Simulation summary

* lithium peroxide [No. 12], uniaxial [010] strain of -2.4%: PBEsol (remark: without LO-TO splitting) top optical phonon 884 cm⁻¹ [observed: unstrained LiO (P63/mmc): highest zone-centre phonon = 790 cm⁻¹ (powder, Raman)]
* SbBPAs [No. 25]: PBEsol (remark: without LO-TO splitting) top optical phonon 800 cm⁻¹
* LaCuS$_2$ [No. 166]: PBEsol (remark: without LO-TO splitting) top optical phonon 422 cm⁻¹
* Cs$_2$Na$_2$HfSe$_3$S [No. 1]: r²SCAN (remark: without LO-TO splitting) top optical phonon 367 cm⁻¹